First-principles data

Compound  Space group  Case  expt.  Functional  Remark  Result
intermetallic Ti7CoCu8  Pmm2, orthorhombic  -3% uniaxial strain along [001]  -  EAM (force field)  -  E_strain 1.188 meV atom⁻¹; uniaxial normal stress (compression negative) -0.819 GPa
WSnSSe3  Pm, monoclinic  -  -  GGA-PBEsol  -  average DOS within approximately ±0.2 eV of the Fermi level 0.247 states/eV per atom
Li4FeN2 (lithium nitridoferrate(II))  Immm, orthorhombic  -  -  PET-OMat-S (machine-learned potential)  -  heat of formation -0.33 eV per atom
Ag2ZnSiSe2Te2  C2  -  -  r2SCAN meta-GGA  -  average volume per atom 26.9 A^3/atom
InAl4P2As3  Imm2  on the lattice of InGa4P2As3  -  DFT-LDA  -  harmonic mean of the directional hole effective masses 0.369 mₑ
AgCuC4N6  Amm2, orthorhombic  +2% biaxial strain in the (001) plane  -  r2SCAN meta-GGA  -  average volume per atom 14.1 A^3/atom
ordered ZnS0.25Se0.5Te0.25  Pmm2, orthorhombic  at 2 GPa  -  HSE06@PBE  -  calculated band gap 1.95 eV
intermetallic TiPt2Al  Fm-3m, cubic  -  -  DFT-LDA  doubtful: it includes the strain energy of another functional's geometry  heat of formation -0.91 eV per atom
iron silver oxide (FeAgO4)  I-4, tetragonal  +1.6% biaxial strain in the (100) plane  -  HSE06 hybrid DFT  -  average volume per atom 15.5 A^3/atom
potassium lanthanum tin oxide (KLaSn2O6)  I-42m, tetragonal  +2% biaxial strain in the (001) plane, other dimensions held  -  GGA-PBEsol  -  electron band mass 0.31 mₑ
C8H6N2O2S4  P-1, triclinic  at 1.5 GPa  C8H6N2O2S4 (P-1) at ambient pressure: volume = 12.81 Å³/atom (298 K, diffraction)  rVV10  -  average volume per atom 11.3 A^3/atom
tetragonal barium tungstate  -  -  formation enthalpy = -1703 kJ/mol, or -2.942 eV/atom (298 K)  HSE06 hybrid DFT  -  heat of formation -2.70 eV per atom
magnesium cadmium zinc sulfide (Mg3Cd2ZnS6)  P3m1, trigonal  -  -  HSE06 hybrid DFT  -  heat of formation -1.17 eV per atom
cobalt aluminum silicide (Co2AlSi2)  P-3m1, trigonal  -2% biaxial strain in the (0001) plane  -  revTPSS  -  average DOS within approximately ±0.2 eV of the Fermi level 0.270 states/eV per atom
Al3B4P5As2  Imm2, orthorhombic  +1.5% biaxial strain in the (010) plane  -  rMS-RPBEl  -  calculated band gap 0.33 eV
intermetallic Mo4Al3  Fmmm, orthorhombic  -  -  r2SCAN meta-GGA  -  calculated density 7.248 g/cm3; mean nearest-neighbour (NN) spacing 2.682 Å; lattice constant a 3.226 Å; b-axis length 4.385 Å; c-axis lattice parameter 30.11 Å; mean bond length between the Al site and its 14 nearest neighbours 2.881 Å